Computed values

## FeGa₁₅Si₈Te₈ (space group C2)
r²SCAN+rVV10 results
volume: 25.2 Å³/atom

## chalcopyrite AgAlSe₂
HSE results
calculated least direct gap: 2.34 eV
calculated band gap with spin-orbit coupling: 2.29 eV
observed: band gap = 2.55 eV (chalcopyrite), band gap = 2.55 eV